PH$_{4}$I [No. 129], germanium dopant on a phosphorus site, 1 in every 8 substituted
functional: HSE06+D3(BJ)
computed maximum bandgap in the neighbourhood of the Fermi energy: 4.690 eV
computed highest occupied to lowest unoccupied eigenvalue gap: 0.000 eV
total magnetization of the cell: 1 μB
maximum local spin moment: 0.092 μB

fergusonite lutetium orthoniobate, calcium dopant on a lutetium site, 1 in every 4 substituted
functional: HSE
computed maximum bandgap in the neighbourhood of the Fermi energy: 5.124 eV
computed highest occupied to lowest unoccupied eigenvalue gap: 0.000 eV

MgCd2Zn3Te6 [Cm], neutral Cd vacancy (site 1 of 2), 36-atom cell
functional: HSE
remark: doubtful: the moment doesn't fit the electron count, so bands are partly filled on this k-mesh
computed maximum bandgap in the neighbourhood of the Fermi energy: 1.629 eV
computed highest occupied to lowest unoccupied eigenvalue gap: 0.000 eV
total magnetization of the cell: 1.25 μB
maximum local spin moment: 0.193 μB

Li$_{2}$FeAlO$_{4}$ [No. 31], neutral iron on the aluminum site, periodic cell with 32 atoms
functional: HSE
computed maximum bandgap in the neighbourhood of the Fermi energy: 3.756 eV
computed highest occupied to lowest unoccupied eigenvalue gap: 3.756 eV
total magnetization of the cell: 25 μB
maximum local spin moment: 4.150 μB

Ga$_{5}$AlN$_{5}$P [No. 8]
functional: HSE
computed maximum bandgap in the neighbourhood of the Fermi energy: 0.818 eV
computed highest occupied to lowest unoccupied eigenvalue gap: 0.818 eV

Rb$_{3}$FeO$_{3}$ [No. 12], magnesium dopant on an iron site, 1 in every 6 substituted
functional: HSE
computed maximum bandgap in the neighbourhood of the Fermi energy: 1.695 eV
computed highest occupied to lowest unoccupied eigenvalue gap: 1.695 eV
total magnetization of the cell: 4 μB
maximum local spin moment: 3.852 μB

Mn$_{3}$WO$_{6}$ [No. 146]
functional: GW (G₀W₀@r2SCAN)
computed maximum bandgap in the neighbourhood of the Fermi energy: 3.047 eV
computed highest occupied to lowest unoccupied eigenvalue gap: 3.047 eV

H$_{2}$MnPCO$_{6}$ [No. 12], germanium dopant on a phosphorus site, 1 in every 4 substituted
functional: HSE
computed maximum bandgap in the neighbourhood of the Fermi energy: 3.052 eV
computed highest occupied to lowest unoccupied eigenvalue gap: 0.000 eV
total magnetization of the cell: 19 μB
maximum local spin moment: 4.418 μB

ordered Ga$_{0.875}$Al$_{0.125}$Se$_{0.625}$S$_{0.375}$ [No. 156], germanium dopant on a gallium site (site 4 of 7), 1 in every 21 substituted
functional: r2SCAN+D3(BJ)
remark: doubtful
computed maximum bandgap in the neighbourhood of the Fermi energy: 0.654 eV

K4Ru2OCl10 [I4/mmm], Se substituting for Cl (1-fold site), 1 in 20
functional: RS-DDH
computed maximum bandgap in the neighbourhood of the Fermi energy: 2.563 eV
computed highest occupied to lowest unoccupied eigenvalue gap: 2.563 eV
total magnetization of the cell: 1 μB
maximum local spin moment: 1.119 μB

RbInP [No. 12], neutral interstitial fluorine atom, periodic cell with 36 atoms
functional: SCAN+rVV10
computed maximum bandgap in the neighbourhood of the Fermi energy: 0.823 eV
computed highest occupied to lowest unoccupied eigenvalue gap: 0.000 eV

Cd$_{3}$S$_{2}$Se [No. 71], neutral missing cadmium atom (site 1 of 2), periodic cell with 30 atoms
functional: HSE
computed maximum bandgap in the neighbourhood of the Fermi energy: 1.013 eV
computed highest occupied to lowest unoccupied eigenvalue gap: 0.000 eV

K$_{2}$NaAg$_{3}$C$_{6}$N$_{6}$ [No. 162]
functional: r²SCAN
computed maximum bandgap in the neighbourhood of the Fermi energy: 2.822 eV
computed highest occupied to lowest unoccupied eigenvalue gap: 2.822 eV

Fr2TaSCl5 [I4mm]
functional: HSE
computed maximum bandgap in the neighbourhood of the Fermi energy: 3.473 eV
computed highest occupied to lowest unoccupied eigenvalue gap: 3.473 eV

Sn$_{2}$F$_{3}$Cl [No. 198], neutral chlorine self-interstitial, periodic cell with 24 atoms
functional: HSE
computed maximum bandgap in the neighbourhood of the Fermi energy: 1.978 eV
computed highest occupied to lowest unoccupied eigenvalue gap: 1.219 eV
total magnetization of the cell: 1 μB
maximum local spin moment: 0.208 μB

cadmium monoxide [No. 87], neutral missing cadmium atom, periodic cell with 24 atoms
functional: GGA-PBEsol
computed maximum bandgap in the neighbourhood of the Fermi energy: 0.485 eV
computed highest occupied to lowest unoccupied eigenvalue gap: 0.019 eV
experiment: undoped CdO (Fm-3m): optical gap = 2.2 eV

Mg2SiO4 [P-3m1], Ir substituting for Mg (site 1 of 2), 1 in 12
functional: HSE
computed maximum bandgap in the neighbourhood of the Fermi energy: 2.157 eV
computed highest occupied to lowest unoccupied eigenvalue gap: 2.098 eV
total magnetization of the cell: 1 μB
maximum local spin moment: 0.820 μB
experiment: undoped Mg2SiO4 (forsterite, Pnma): optical gap = 7.5 eV (single crystal, onset of absorption, possibly excitonic, band gap may be higher, optical transmission)

Sn$_{6}$SiO$_{8}$ [No. 119]
functional: DD-RSH-CAM
computed maximum bandgap in the neighbourhood of the Fermi energy: 2.640 eV
computed highest occupied to lowest unoccupied eigenvalue gap: 2.640 eV

LaCu2BiO2Se2 [P4mm]
functional: r²SCAN
computed maximum bandgap in the neighbourhood of the Fermi energy: 0.446 eV
computed highest occupied to lowest unoccupied eigenvalue gap: 0.446 eV

LaAuOS [No. 67]
functional: PBEsol+D3
computed maximum bandgap in the neighbourhood of the Fermi energy: 0.955 eV
computed highest occupied to lowest unoccupied eigenvalue gap: 0.955 eV

magnesium orthogermanate [No. 227], phosphorus dopant on a germanium site, 1 in every 8 substituted
functional: GGA-PBEsol
computed maximum bandgap in the neighbourhood of the Fermi energy: 3.162 eV
computed highest occupied to lowest unoccupied eigenvalue gap: 0.000 eV
experiment: Mg2GeO4 (spinel, Fd-3m): optical gap = 5.1 eV (film, spectroscopic ellipsometry)

ordered In$_{0.25}$Al$_{0.75}$As$_{0.5}$Sb$_{0.5}$ [No. 8], gallium dopant on an indium site, 1 in every 4 substituted
functional: HSE
computed maximum bandgap in the neighbourhood of the Fermi energy: 1.253 eV
computed highest occupied to lowest unoccupied eigenvalue gap: 1.253 eV

Cu$_{2}$HfS$_{2}$Se [No. 2], phosphorus dopant on a selenium site, 1 in every 4 substituted
functional: HSE
computed maximum bandgap in the neighbourhood of the Fermi energy: 0.948 eV
computed highest occupied to lowest unoccupied eigenvalue gap: 0.000 eV

ordered Mg$_{0.25}$Zn$_{0.75}$S [No. 121], beryllium dopant on a magnesium site, 1 in every 4 substituted
functional: r2SCAN-L
computed maximum bandgap in the neighbourhood of the Fermi energy: 2.796 eV
computed highest occupied to lowest unoccupied eigenvalue gap: 2.796 eV
experiment: Mg0.25Zn0.75S (alloy, P63mc): band gap = 3.95 eV (film, 300 K, optical transmission)

Ti$_{2}$PtNiGe$_{2}$ [No. 115]
functional: HISS
computed maximum bandgap in the neighbourhood of the Fermi energy: 0.584 eV
computed highest occupied to lowest unoccupied eigenvalue gap: 0.584 eV

zinc-blende InP [F-43m], Ta substituting for In, 1 in 16
functional: HSE
computed maximum bandgap in the neighbourhood of the Fermi energy: 0.870 eV
computed highest occupied to lowest unoccupied eigenvalue gap: 0.629 eV
total magnetization of the cell: 1.999 μB
maximum local spin moment: 1.126 μB
experiment: undoped InP (zincblende, F-43m): band gap = 1.29 eV (300 K)

BaBS3 [P1]
functional: BEEF-vdW
computed maximum bandgap in the neighbourhood of the Fermi energy: 1.949 eV
computed highest occupied to lowest unoccupied eigenvalue gap: 1.949 eV

beta-BeH$_{2}$O$_{2}$, phosphorus dopant on an oxygen site (site 2 of 2), 1 in every 16 substituted
functional: HSE
computed maximum bandgap in the neighbourhood of the Fermi energy: 2.353 eV
computed highest occupied to lowest unoccupied eigenvalue gap: 2.353 eV
total magnetization of the cell: 1 μB

CoPO4 [Pnma]
functional: r2SCANh
remark: not the ground state
computed maximum bandgap in the neighbourhood of the Fermi energy: 2.037 eV
computed highest occupied to lowest unoccupied eigenvalue gap: 2.037 eV
maximum local spin moment: 3.181 μB
experiment: ordered moment = 3.1 μB (for Co, neutron powder diffraction)

Rb$_{2}$ReFCl$_{5}$ [No. 107]
functional: HSE
computed maximum bandgap in the neighbourhood of the Fermi energy: 2.779 eV
computed highest occupied to lowest unoccupied eigenvalue gap: 2.779 eV
maximum local spin moment: 1.677 μB

BiGaO3 [Pnma]
functional: r2SCAN+SOC
computed maximum bandgap in the neighbourhood of the Fermi energy: 2.680 eV
computed highest occupied to lowest unoccupied eigenvalue gap: 2.680 eV

cubic perovskite thallium manganese trichloride, oxygen dopant on a chlorine site, 1 in every 18 substituted
functional: r²SCAN
computed maximum bandgap in the neighbourhood of the Fermi energy: 1.372 eV
computed highest occupied to lowest unoccupied eigenvalue gap: 1.372 eV